Measurements on unstrained NaNCO (R3m) find a volume of 13.93 Å³/atom (diffraction).
Task: estimate the LDA result for NaNCO (space group R3m) (+1.2% (0001) biaxial strain).
Answer: volume 13.2 Å³/atom

Task: estimate the GGA-PBEsol result for Li2AgIn (space group F-43m).
Answer: elastic constant C44 41.26 GPa and Poisson's ratio (Hill average) 0.317

Task: estimate the GGA-PBEsol result for NaLiN2O6 (space group R-3).
Answer: volume 10.8 Å³/atom

Q: What does GGA-PBEsol give for TiRu3 (space group I4/mmm)?
A: The volume is 13.8 Å³/atom.

Task: estimate the GGA-PBEsol result for BaAlGeH (space group P3m1) (pressurized to 2 GPa).
Answer: bulk modulus 59 GPa

Q: What does GGA-PBEsol give for YCdPb (space group F-43m)?
A: The energy of formation is -0.18 eV/atom.

Task: estimate the GFN1-xTB (tight binding) result for AlGa3P4 (space group P-43m).
Answer: volume 22.2 Å³/atom

Task: estimate the GGA-PBEsol result for Ti2HfCN2 (space group I4mm).
Answer: bulk modulus 274 GPa